Calculated properties

PBEsol+D3(BJ) run on SnSiO₄ (010) (Cmmm), 13.0-Å-thick slab finished: ionization potential (IP) = 7.33 eV
DFT (PBE) run on GaBP₂ (P-4m2), Zn on the Ga site, 1/8 substitution finished: calculated largest gap near EF = 0.241 eV, calculated ε(lowest unoccupied) − ε(highest occupied) = 0.000 eV
DFT (PBEsol) run on dhcp palladium finished: density of electronic states g(E) within roughly 0.4 eV on either side of the Fermi level = 1.781 states/eV per atom
hybrid DFT (HSE06) run on HfZr₂TiO₈ (I-4), neutral O vacancy (4-fold site), 24-site supercell finished: calculated largest gap near EF = 3.092 eV, calculated ε(lowest unoccupied) − ε(highest occupied) = 1.661 eV
MACE-MPA-0 (machine-learned potential) run on W₂Ag (010) (Fmmm), 11.1-Å-thick slab finished: surface energy = 1.79 J m⁻²
RPBE run on antifluorite lithium selenide (110) (Fm-3m), 8.5-Å-thick slab finished: EA = 1.51 eV
GLLB-SC run on In₂SeS (P3m1), two-dimensional crystal, 1L finished: electron band mass = 0.25 m_e
DFT (PBEsol) run on ZrTiSi2 (Pmn21), (100) surface, 5.6 Å film (remark: doubtful: it includes the strain energy of another functional's geometry) finished: surface energy = 2.06 J m⁻²
DFT (PBEsol) run on full-Heusler MnNi₂Ge finished: lattice parameter a = 5.715 Å, crystallographic density Dx = 8.716 g/cm³, average nearest-neighbor distance ⟨dNN⟩ = 2.475 Å, minimum distance between any two atoms = 2.475 Å [lab value: a = 5.822 Å (L2_1 Heusler, cubic, 300 K, x-ray diffraction)]
PET-OMAD-S (machine-learned potential) run on SrZrAs₂ (R-3m), neutral Zr-on-Sr antisite defect, 28-atom supercell, elemental reference states finished: E_form = 0.72 eV
PBEsol+D3 run on InGaSb₂ (11-20) (P3m1), 9.1-Å-thick slab finished: ionization potential (IP) = 4.69 eV
PBE+U run on CoNiO₂ (R-3m) (remark: not the ground state) finished: highest spin moment of any atom = 2.657 μB
DFT (PBE) run on BiSbSe2Te, neutral Te vacancy (next to 4 Bi and 2 Sb) in a sheet, 20-atom cell (remark: doubtful) finished: total spin magnetic moment of the cell = 0.219 μB, highest spin moment of any atom = 0.040 μB
DFT (PBEsol) run on fcc copper (111), 6.2-Å-thick slab (remark: doubtful) finished: density of electronic states g(E) within roughly 0.2 eV on either side of the Fermi level = 0.351 states/eV per atom
TPSS run on SnSi₇C₈ (R3m), B on the C site (site 7 of 8), B doping level: 12.5% finished: calculated ε(lowest unoccupied) − ε(highest occupied) = 0.000 eV
DFT (PBE) run on LaRu₃Si₂ (P6/mmm), Ga on the Si site, Ga doping level: 25% finished: density of electronic states g(E) within roughly 0.4 eV on either side of the Fermi level = 0.910 states/eV per atom
PBE0@PBE run on Mg2PCl (P-6m2), (11-20) surface, 11.2 Å film finished: EA = 2.77 eV
DFT (PBE) run on IrNiCu₂Al₄ (Cmmm) finished: density of electronic states g(E) within roughly 0.4 eV on either side of the Fermi level = 0.337 states/eV per atom
DFT (LDA) run on Ga2SeS (R3m) finished: calculated direct band gap = 1.045 eV
DFT (PBEsol) run on GeSi₂N₄ (Pm) finished: average nearest-neighbor distance around Si (CN = 4) = 1.759 Å
DFT (PBE) run on LiC (100) (Immm), 7.3-Å-thick slab finished: EA = 2.59 eV
r2SCAN+rVV10 run on SnSiTe (P4/nmm), two-dimensional crystal, 1L finished: vacuum work function = 5.14 eV
PBE+D3(BJ) run on antimony telluride (Sb₂Te₃) (Pnma), two-dimensional crystal, 1L finished: calculated direct band gap = 0.818 eV
PBE+D3(BJ) run on LaMg4Si3 (P4/mmm), Ge substituting for Si (8-fold site), 1 in 12 finished: density of electronic states g(E) within roughly 0.4 eV on either side of the Fermi level = 0.282 states/eV per atom